DFT results

r2SCAN+U+rVV10 run on RbVWCl6 (space group Cm) finished: energy of formation = -1.5 eV per atom
vdW-DF-cx run on LaBiOS2 (space group P4/nmm) finished: density = 6.35 g/cm³, energy above competing phases = 3 meV/atom
r²SCAN run on BiMn4O3(SeO3)3 (space group P1) finished: density = 5.78 g/cm³, energy above competing phases = 186 meV/atom, cohesive energy = 4.20 eV/atom
r2SCAN+rVV10 run on triclinic Pb2GaBr6Cl (space group P1, no. 1) finished: energy of formation = -1.1 eV per atom
r2SCAN+U run on orthorhombic MnPdF4 (space group Pmmm, no. 47) finished: volume = 14 Å³ per atom
r²SCAN run on Hf6TcBi2 (space group P-62m) finished: volume = 22 Å³ per atom
GGA-PBE run on orthorhombic Mg2RuH4 (space group Cmcm, no. 63) finished: volume = 10 Å³ per atom [expt.: volume 10.00 Å³/atom (diffraction)]
r2SCAN+rVV10 run on TlSe-type InTe finished: volume = 32 Å³ per atom [expt.: InTe (Fm-3m): volume 29.22 Å³/atom (diffraction)]
r²SCAN run on calcite-type FeCO3 finished: largest atomic moment = 3.43 μB, magnetisation = 0.00 T [expt.: ordered moment 5 μB (calcite type, for Fe, neutron diffraction)]
r²SCAN run on cubic ScFeRh2 (space group Fm-3m, no. 225) finished: density = 8.57 g/cm³, energy above competing phases = 41 meV/atom, cohesive energy = 5.51 eV/atom, states at Fermi level = 0.45 per eV per atom
r2SCAN+U run on orthorhombic CsCrO2 (space group Fdd2, no. 43) finished: volume = 18 Å³ per atom
r2SCAN+rVV10 run on trigonal NaRhS2 (space group P-3m1, no. 164) finished: density = 4.51 g/cm³, energy above competing phases = -64 meV/atom, cohesive energy = 4.21 eV/atom
GGA-PBEsol run on kieserite-type FeSO4·H2O finished: volume = 10 Å³ per atom [expt.: volume 10.10 Å³/atom (113 K, diffraction)]
a Pourbaix diagram (r2SCAN+U, with tabulated energies of ions and oxides) run on Cs2CoO3 (space group C2/m), pH: 7 finished: driving force to decompose in water at pH 7 and 1.23 V = 0.63 eV per atom, share of its atoms other than O and H that dissolve or leave as gas at pH 7 and 1.23 V = 67 %, volume of the solids with oxygen that it turns into at pH 7 and 1.23 V, over its own = 0.2
HSE run on RbY2AsS2 (space group P-3m1) finished: theoretical least direct gap = 2.35 eV
r2SCAN+rVV10 run on rhombohedral EuO(OH) (space group R3m, no. 160) finished: theoretical band gap = 0.3 eV
GGA-PBE run on TmRh4B4 (space group P42/nmc) finished: bulk modulus = 234 GPa
optB86b-vdW run on monoclinic Lu2Se3 (space group C2/m, no. 12) finished: density = 7.37 g/cm³
DD-r2SCANH run on orthorhombic MgBeSi2N4 (space group Pmn21, no. 31) finished: excess of the least direct gap over the band gap by DD-r2SCANH = 0.02 eV
r²SCAN run on NpGa2 (space group P4332) finished: energy of formation = -0.4 eV per atom
GGA-PBE run on trigonal Rb2NbF6 (space group P-3m1, no. 164) finished: net moment = 0.0 μB per atom
diffusion Monte Carlo on cohesion (with LDA's fixed nodes, against r2SCAN+rVV10) run on cubic Ba2SbI (space group Fm-3m, no. 225) finished: correction by diffusion Monte Carlo to the cohesive energy = -0.21 eV per atom
r²SCAN run on rhombohedral ZrTaN3 (space group R-3, no. 148) finished: energy of formation = -1.5 eV per atom
HSEsol run on cubic Cs2LaInI6 (space group Fm-3m, no. 225) finished: theoretical band gap = 2.9 eV